Within r²SCAN, ordered MnHg0.5Cd0.5 (P4/mmm, #123) is found to have a shear modulus of 30 GPa and a Young's modulus of 81 GPa.
Within r2SCAN+D4, Sb2As2Se3 (R-3m, #166) is found to have a shear modulus of 24 GPa and a Young's modulus of 58 GPa.
AlVO3 (R3c, #161) was studied in r2SCAN+U, where its shear modulus equals 102 GPa and its Young's modulus equals 267 GPa.
Nb2CoB2 (P4/mbm, #127) was studied in r²SCAN, where its shear modulus equals 174 GPa and its Young's modulus equals 425 GPa.
Within r²SCAN, Lu2Ta3ReRu9Sn5 (I-4m2, #119) is found to have a shear modulus of 118 GPa and a Young's modulus of 299 GPa.
Within r2SCAN+rVV10, rhombohedral CsGeBr3 is found to have a shear modulus of 10 GPa and a Young's modulus of 24 GPa.
Al2S3 (Cc, #9) was studied in r²SCAN, where its shear modulus equals 26 GPa and its Young's modulus equals 63 GPa.
Within r²SCAN, CuScTcS4 (Imm2, #44) is found to have a shear modulus of 37 GPa and a Young's modulus of 98 GPa.
Within r2SCAN+U, Li5Co5Fe2Al2O14 (P2/m) is found to have a shear modulus of 91 GPa and a Young's modulus of 230 GPa.
Within r²SCAN, NaSrRuTcO6 (R3, #146) is found to have a shear modulus of 74 GPa and a Young's modulus of 195 GPa.
Within r2SCAN+rVV10, MgTe (P63/mmc) is found to have a shear modulus of 12 GPa and a Young's modulus of 33 GPa.
Within r²SCAN, LaMnNiSi2 (P4/nmm, #129) is found to have a shear modulus of 68 GPa and a Young's modulus of 168 GPa.
Within r²SCAN, Cr5Te8 (P-3m1, #164) is found to have a shear modulus of 23 GPa and a Young's modulus of 58 GPa.
ordered Fe2Ge0.5Si0.5 (P3m1, #156) was studied in r²SCAN, where its shear modulus equals 44 GPa and its Young's modulus equals 121 GPa.
NbMn2GaC2 (P6_3/mmc, #194) was studied in r²SCAN, where its shear modulus equals 112 GPa and its Young's modulus equals 277 GPa.
Within r²SCAN, V3B4 (Immm) is found to have a shear modulus of 249 GPa and a Young's modulus of 583 GPa.
Within r²SCAN, LiNb2B6 (P6/mmm, #191) is found to have a shear modulus of 226 GPa and a Young's modulus of 518 GPa.
Within r²SCAN, VCr4Sb5 (P6_3/mmc, #194) is found to have a shear modulus of 52 GPa and a Young's modulus of 128 GPa.
Within r²SCAN, Y2Be2[B2O6(OH)](OH)3 (P2_1, #4) is found to have a shear modulus of 90 GPa and a Young's modulus of 226 GPa.
Within r²SCAN, Mg3GaN3 (C2/m) is found to have a shear modulus of 81 GPa and a Young's modulus of 201 GPa.
Within r²SCAN, ScCoIn2 (Fm-3m, #225) is found to have a shear modulus of 24 GPa and a Young's modulus of 65 GPa.
FeInZr2AsO5 (P2_1/c, #14) was studied in r²SCAN, where its shear modulus equals 47 GPa and its Young's modulus equals 126 GPa.
Within r2SCAN+U, V2SiO4 (Fddd) is found to have a shear modulus of 79 GPa and a Young's modulus of 201 GPa.
Experiment gives GeTe (R3m) a shear modulus of 20 GPa (resonant ultrasound spectroscopy at room temperature) and a Young's modulus of 50.9 GPa (resonant ultrasound spectroscopy at room temperature). GeTe (R-3m, #166) was studied in r2SCAN+rVV10, where its shear modulus equals 21 GPa and its Young's modulus equals 50 GPa.
Be4As2S (P3m1, #156) was studied in r2SCAN+rVV10, where its shear modulus equals 66 GPa and its Young's modulus equals 158 GPa.
Measurements on LiF (NaCl structure, Fm-3m) find a Young's modulus of 118.64 GPa (polycrystal, 298 K, Voigt-Reuss-Hill average of single-crystal constants, from single-crystal elastic constants). Measurements on LiF (cubic, Fm-3m) find a shear modulus of 48 GPa (polycrystal, 293 K, isotropic average from single-crystal data). Within r2SCAN+rVV10, zinc-blende LiF (F-43m, #216) is found to have a shear modulus of 21 GPa and a Young's modulus of 57 GPa.
HgNi3XeO8 (R-3m) was studied in r2SCAN+U, where its shear modulus equals 23 GPa and its Young's modulus equals 63 GPa.
W3Re2B4C3 (P3m1, #156) was studied in r²SCAN, where its shear modulus equals 294.1 GPa and its Young's modulus equals 701 GPa.
Within r2SCAN+U, Sr2BiFeO6 (C2/m, #12) is found to have a shear modulus of 59 GPa and a Young's modulus of 156 GPa.
HfNb3TeS (P4mm, #99) was studied in r²SCAN, where its shear modulus equals 55 GPa and its Young's modulus equals 137 GPa.
Within r²SCAN, Ca3(BO3)2 (R-3c, #167) is found to have a shear modulus of 39 GPa and a Young's modulus of 102 GPa.
AgCd2AlTe4 (I-42m, #121) was studied in r2SCAN+rVV10, where its shear modulus equals 15 GPa and its Young's modulus equals 41 GPa.